First-principles data

Q: What does r2SCAN give for SnSiO<sub>4</sub> (space group Cc) (-1% axial strain in the [100] direction) (remark: doubtful)?
A: The hole mass (harmonic mean over directions) is 5.234 m_e.

Task: estimate the PBEsol result for rock-salt PbTe.
Answer: bulk modulus 45 GPa
As measured, it has a bulk modulus of 45.6 GPa (rock salt, 0 K, ultrasonic wave velocity in single crystal).

Q: What does PBE+D3(BJ) give for NbWS<sub>2</sub>Se<sub>2</sub> (space group P3m1)?
A: The volume is 19.2 Å³ per atom.

Task: estimate the r2SCAN result for NaLiMg2F6 (space group Amm2) (at 5 GPa).
Answer: longest distance from Na to its first shell of neighbours 2.533 Å and change in volume -5.920 %